Calculated properties

VN (P63/mmc, no. 194), +0.5% equibiaxial strain in (0001) by PBE -> density of states within about 0.2 eV of the Fermi energy 0.402 states/eV per atom, strain energy 0.862 meV/atom, mean biaxial stress (tension positive) 3.396 GPa
face-centered cubic Ta by SCAN -> density of states within about 0.2 eV of the Fermi energy 1.129 states/eV per atom, average band velocity magnitude at EF 6.027 10⁵ m/s
ZrTiSi4 (Amm2, no. 38) by PBEsol -> density of states within about 0.2 eV of the Fermi energy 0.232 states/eV per atom
Ag2In (P63/mmc, no. 194) by rev-vdW-DF2 -> density of states within about 0.2 eV of the Fermi energy 0.252 states/eV per atom
Ge2InSbTe5 (P3m1, no. 156), under uniaxial strain of +0.8% in the [1-100] direction by r2SCAN+rVV10 -> density of states within about 0.2 eV of the Fermi energy 0.273 states/eV per atom, strain energy 0.265 meV/atom, σ_uniaxial (tensile > 0) 0.410 GPa
SrCu2Ga (R-3m, no. 166) by r2SCAN -> density of states within about 0.2 eV of the Fermi energy 0.438 states/eV per atom, average band velocity magnitude at EF 6.686 10⁵ m/s
CoI2 (P-3m1, no. 164) by LDA -> density of states within about 0.2 eV of the Fermi energy 0.903 states/eV per atom, average band velocity magnitude at EF 2.312 10⁵ m/s, spin polarization around the Fermi energy 88.09 %, largest atomic spin magnetic moment 0.849 μB, modulus of rigidity (Hill average) 23.02 GPa, Young's modulus (Voigt–Reuss–Hill average) 58.89 GPa
SbB3N4 (P-6m2, no. 187) by rVV10 -> density of states within about 0.2 eV of the Fermi energy 0.309 states/eV per atom
PbCrO3 (Pm-3m, no. 221) by PBEsol+U (remark: not the ground state) -> density of states within about 0.2 eV of the Fermi energy 0.458 states/eV per atom, spin polarization around the Fermi energy 95.73 %, largest atomic spin magnetic moment 2.285 μB [experiment: ordered moment 2.2 μB (cubic perovskite, powder, for Cr, neutron diffraction)]
fcc Pt by r2SCAN -> density of states within about 0.2 eV of the Fermi energy 1.704 states/eV per atom, average band velocity magnitude at EF 4.526 10⁵ m/s
WPtS4 (P-6m2), +2% biaxial strain in the (0001) plane, other dimensions held by GFN1-xTB (tight binding) -> density of states within about 0.2 eV of the Fermi energy 0.601 states/eV per atom, strain energy 4.029 meV/atom, mean biaxial stress (tension positive) 2.183 GPa
Ca2La (Fd-3m) by MS2 -> density of states within about 0.2 eV of the Fermi energy 2.557 states/eV per atom
Ti2ZrVSi4 (Pmmm, no. 47) by r2SCAN -> density of states within about 0.2 eV of the Fermi energy 0.525 states/eV per atom
BaCaRu2O6 (Amm2, no. 38) by revTPSS -> density of states within about 0.2 eV of the Fermi energy 0.344 states/eV per atom, spin polarization around the Fermi energy -28.94 %, largest atomic spin magnetic moment 1.308 μB
TiTaO4 (Cmmm) by PBE -> density of states within about 0.2 eV of the Fermi energy 0.543 states/eV per atom, spin polarization around the Fermi energy 38.86 %, largest atomic spin magnetic moment 0.330 μB
TaW3Ag (Cm) by SCAN -> density of states within about 0.2 eV of the Fermi energy 0.613 states/eV per atom
SbGaN2 (P-4m2, no. 115) by RPBE -> density of states within about 0.2 eV of the Fermi energy 0.380 states/eV per atom, average band velocity magnitude at EF 4.178 10⁵ m/s
HfWC2 (R-3m, no. 166), under uniaxial strain of +2% in the [1-100] direction by LDA -> density of states within about 0.2 eV of the Fermi energy 0.293 states/eV per atom, average band velocity magnitude at EF 5.860 10⁵ m/s
WN (P63mc), on the lattice of NbN by r2SCAN -> density of states within about 0.2 eV of the Fermi energy 0.802 states/eV per atom, average band velocity magnitude at EF 3.054 10⁵ m/s
NbSe2, sheet by rev-vdW-DF2 -> density of states within about 0.2 eV of the Fermi energy 0.709 states/eV per atom
Mn2Ni2N (Cmmm, no. 65), external pressure of 6 GPa by optB88-vdW -> density of states within about 0.2 eV of the Fermi energy 0.741 states/eV per atom, spin polarization around the Fermi energy -26.95 %, largest atomic spin magnetic moment 2.569 μB
IrFe2Ni (P3m1, no. 156) by r2SCAN -> density of states within about 0.2 eV of the Fermi energy 1.176 states/eV per atom, spin polarization around the Fermi energy -50.59 %, largest atomic spin magnetic moment 2.997 μB
TaRu3 (Pm-3m, no. 221) by MS2 -> density of states within about 0.2 eV of the Fermi energy 1.077 states/eV per atom, average band velocity magnitude at EF 4.985 10⁵ m/s
InBNP (P3m1, no. 156) by rev-vdW-DF2 -> density of states within about 0.2 eV of the Fermi energy 0.358 states/eV per atom